DFT results

We ran r2SCAN+rVV10 on Se4 Y2 Zn1 (space group #63) and found that its magnetization M is 0.00 Bohr magnetons per atom.

We ran DFT-r2SCAN on β-NaFeO2-type lithium gallium diselenide and found that its average volume per atom is 23.4 Å^3/atom. Measurements on it find a volume of 22.98 Å³/atom (diffraction).